First-principles data

[HSE06@PBE] AsSbSeTe₂ in No. 160, two-dimensional crystal, 3 layers: theoretical min. direct gap = 0.660 eV
[HSE06] ordered GeS₀.₅Se₀.₅ in No. 26, two-dimensional crystal, 1 layer: theoretical min. direct gap = 2.139 eV; vs expt.: bulk GeS0.5Se0.5 (alloy, Pnma): smallest direct gap = 1.38 eV (polarised absorption and photoreflectance)
[GLLB-SC] HfSSe in No. 12: theoretical min. direct gap = 1.393 eV
[HSE06] OsRuAs₄ (1 1 0) in No. 10, 5.3 Å film: theoretical min. direct gap = 0.957 eV
[rVV10] ordered Sn₀.₂₅Si₀.₇₅ (1 0 0) in No. 31, 4.0 Å film, hydrogen-capped: theoretical min. direct gap = 2.010 eV
[B3LYP] Y₂Sc₃AlN₆ (0 1 0) in No. 12, 9.7 Å film: theoretical min. direct gap = 1.959 eV
[SCAN] titanium(IV) oxide (TiO₂), (001) slab, about 14 Å thick, with S for the outermost O: theoretical min. direct gap = 2.529 eV
[PBE] orthorhombic tridymite (silicon(IV) oxide) in No. 20, (1 1 0) surface plane, 4.4 Å film: theoretical min. direct gap = 5.366 eV; vs expt.: bulk SiO2 (P42/mnm): optical gap = 8.75 eV (single crystal, 290 K, optical absorption threshold)